Simulation summary

According to DFT-r2SCAN, V5Si [Cmmm, no. 65] (at 5 GPa) has a mean atomic volume of 13 Å³/atom. At the HSE12s level, Mg6Pd2AlGa [Pmm2, no. 25] (+1% uniaxial strain along [010]) shows a mean atomic volume of 19 Å³/atom. According to mBEEF, YScAu2Si2 [P3m1] (at 8 GPa) has a mean atomic volume of 18 Å³/atom. At the DFT-r2SCAN level, Pu2C3-type Y2C3 (-2% uniaxial strain along [110]) shows a mean atomic volume of 14 Å³/atom. According to DFT-r2SCAN, Mg2Pb3S3Se2 [Imm2, no. 44] has a mean atomic volume of 24 Å³/atom. At the DFT-PBEsol level, FeGa2Al6 [P-62m, no. 189] (spins parallel) shows a mean atomic volume of 15 Å³/atom. At the DFT-r2SCAN level, N-Nb2O5 (-2% biaxial strain in the (001) plane) shows a mean atomic volume of 14 Å³/atom. Experimentally, unstrained Nb2O5 (C2/c) has a volume of 11.91 Å³/atom (diffraction). According to DFT-PBEsol, akimotoite (MgSiO3) [R-3] (+1.5% biaxial strain in the (11-20) plane) has a mean atomic volume of 9 Å³/atom. As measured, unstrained MgSiO3 (R-3) has a volume of 8.75 Å³/atom (diffraction). At the r2SCAN+rVV10 level, α-WB [I41/amd] shows a mean atomic volume of 10 Å³/atom. Measurements on it find a volume of 10.27 Å³/atom (diffraction). At the PET-OMat-S (machine-learned potential) level, BaCaMn4As4 [Pm, no. 6] (remark: not the ground state) shows a mean atomic volume of 20 Å³/atom. According to Stillinger-Weber (force field), CdZn2HgTe4 [I-4, no. 82] has a mean atomic volume of 31 Å³/atom. At the r2SCAN+rVV10 level, C12H8AgN5O3 [C2, no. 5] shows a mean atomic volume of 11 Å³/atom. In the lab, C12H8AgN5O3 (C2) shows a volume of 11.46 Å³/atom (293 K, diffraction). At the DFT-r2SCAN level, Ta2Ru [P-3m1, no. 164] shows a mean atomic volume of 16 Å³/atom. According to DFT (LDA), Zn2InP2 [I4/mmm, no. 139] has a mean atomic volume of 18 Å³/atom. According to DFT-r2SCAN, Fe5Si [C2/m, no. 12] (spins ferromagnetic) has a mean atomic volume of 12 Å³/atom. At the SevenNet-l3i5 (machine-learned potential) level, Zr6O3N [R32, no. 155] (R32 order with 50% unlike pairs) shows a mean atomic volume of 14 Å³/atom. At the PET-MAD-S 1.6+D3(BJ) (machine-learned potential) level, WAlO4 [C2/m, no. 12] (+1% biaxial strain in the (100) plane) shows a mean atomic volume of 10 Å³/atom. Experiment gives unstrained WAlO4 (C2/m) a volume of 9.78 Å³/atom (diffraction). According to PET-MAD-S 1.6 (machine-learned potential), Rh8Ge [I4/mmm, no. 139] has a mean atomic volume of 14 Å³/atom. At the DFT-r2SCAN level, RbKCl2F12 [R-3, no. 148] (+2% biaxial strain in the (11-20) plane) shows a mean atomic volume of 15 Å³/atom. At the PET-OMAD-S (machine-learned potential) level, ZrTiAs2Se2 [C2/c, no. 15] shows a mean atomic volume of 19 Å³/atom. At the r2SCAN+D3(BJ) level, Sn4GeSSe9 [Cm, no. 8] shows a mean atomic volume of 25 Å³/atom. At the DFT-r2SCAN level, Zr4ZnC2Bi [P-6m2, no. 187] (-1% biaxial strain in the (10-10) plane) shows a mean atomic volume of 18 Å³/atom. According to SevenNet-l3i5 (machine-learned potential), AlIn2N2P [P3m1, no. 156] has a mean atomic volume of 17 Å³/atom. At the DFT-r2SCAN level, ScIn3N4 [Pm-3m, no. 221] shows a mean atomic volume of 12 Å³/atom. According to DFT-r2SCAN, Cd3Ag2Zn [Cmmm, no. 65] (remark: doubtful) has a mean atomic volume of 18 Å³/atom. According to DFT (LDA), C4F6 [R-3m] has a mean atomic volume of 12 Å³/atom. At the PET-MAD-S 1.6 (machine-learned potential) level, HfSe2 [Pnma, no. 62] shows a mean atomic volume of 21 Å³/atom. At the DFT-r2SCAN level, Eu2Au4GaGe3 [P-4m2, no. 115] shows a mean atomic volume of 21 Å³/atom. At the vdW-DF-cx level, ZrIr2Pd [P4/mmm] shows a mean atomic volume of 15 Å³/atom. At the MEAM (force field) level, Co2NiAl5 [R-3m, no. 166] shows a mean atomic volume of 14 Å³/atom. At the rev-vdW-DF2 level, Mg2CdCl6 [C2/m, no. 12] shows a mean atomic volume of 23 Å³/atom. According to SevenNet-l3i5 (machine-learned potential), TiW2AlC2 [P63/mmc, no. 194] (-1.5% biaxial strain in the (0001) plane) has a mean atomic volume of 12 Å³/atom.